Computed values

1. (XeF$_{2}$)(N$_{2}$O$_{4}$) (#2): rev-vdW-DF2 volume 16.4 Å³ per atom
2. Ti-Cr-Al compound Ti$_{3}$CrAl$_{2}$ (#164): r2SCAN meta-GGA volume 15.2 Å³ per atom
3. indium oxyhydroxide (#31): HSE06+D3 volume 9.8 Å³ per atom; vs measured: volume = 9.80 Å³/atom (diffraction)
4. Sc$_{3}$AsTe$_{2}$ (#12): r2SCAN meta-GGA volume 23.9 Å³ per atom
5. indium chromium oxide In$_{3}$CrO$_{6}$ (#148): r2SCAN meta-GGA volume 12.2 Å³ per atom
6. Y-Ga compound Y$_{2}$Ga$_{3}$ (#63): r2SCAN meta-GGA volume 22.1 Å³ per atom
7. magnesium vanadium selenide MgV$_{4}$Se$_{8}$ (#216): r2SCAN meta-GGA volume 21.5 Å³ per atom
8. Fe-Pt compound Fe$_{3}$Pt (#225): r2SCAN meta-GGA volume 13.0 Å³ per atom; vs measured: Fe3Pt (Pm-3m): volume = 14.49 Å³/atom (diffraction)
9. calcium yttrium niobium oxide Ca$_{2}$YNbO$_{6}$ (#14): r²SCANh volume 13.0 Å³ per atom
10. magnesium mercury zinc sulfide Mg$_{2}$HgZnS$_{4}$ (#121): r²SCAN+rVV10 volume 22.3 Å³ per atom
11. silver gold fluoride Ag$_{2}$AuF (#160): r2SCAN meta-GGA volume 15.4 Å³ per atom
12. potassium plumbate (#36): r²SCANh volume 18.4 Å³ per atom; vs measured: K2PbO3 (P63/mcm): volume = 15.87 Å³/atom (diffraction)
13. silver zinc indium telluride AgZn$_{2}$InTe$_{4}$ (#82): HSE06+D3 volume 29.8 Å³ per atom
14. zirconium phosphide Zr$_{2}$P (#189): r2SCAN meta-GGA volume 18.6 Å³ per atom
15. Sc2SbI2 (R-3m): r²SCAN+D4 volume 30.6 Å³ per atom
16. K2Se5 (P212121): r²SCAN+rVV10 volume 29.0 Å³ per atom
17. Mg4Ag3 (I4/mmm): r2SCAN meta-GGA volume 18.6 Å³ per atom
18. Fe5Co4 (I4/mmm): r2SCAN meta-GGA volume 11.5 Å³ per atom
19. La7Ni3 (P63mc): DFT (PBEsol) volume 26.8 Å³ per atom; vs measured: volume = 28.83 Å³/atom (diffraction)
20. TmBO3 (Ama2): r²SCAN+rVV10 volume 11.2 Å³ per atom; vs measured: TmBO3 (P63/mcm): volume = 10.88 Å³/atom (diffraction)
21. copper germanide Cu$_{5}$Ge$_{2}$ (#63): r2SCAN meta-GGA volume 13.2 Å³ per atom
22. Pd-Ga-Sn compound Pd$_{4}$GaSn (#31): r2SCAN meta-GGA volume 15.8 Å³ per atom
23. zinc silicate phase III: r2SCAN meta-GGA volume 12.4 Å³ per atom; vs measured: Zn2SiO4 (R-3): volume = 12.46 Å³/atom (diffraction)
24. ErNi₂P₂ (I4/mmm): r2SCAN meta-GGA volume 13.7 Å³ per atom
25. aluminum germanide AlGe (#58): r2SCAN meta-GGA volume 21.4 Å³ per atom
26. Ca5Si7 (P-62m): vdW-DF-cx volume 22.0 Å³ per atom
27. Li-Ag-Al compound Li$_{2}$AgAl$_{2}$ (#166): r2SCAN meta-GGA volume 15.2 Å³ per atom
28. Y-Ti-Ni compound YTiNi (#129): DFT (PBEsol) volume 18.8 Å³ per atom
29. lithium vanadium fluoride LiVF$_{3}$ (#161): r2SCAN meta-GGA volume 10.8 Å³ per atom
30. Ni3Cu5 (R-3m): r2SCAN meta-GGA volume 11.1 Å³ per atom
31. zirconium selenide ZrSe$_{5}$ (#63): vdW-DF3-opt2 volume 25.9 Å³ per atom
32. Zr5N2 (C2/c): r2SCAN meta-GGA volume 17.4 Å³ per atom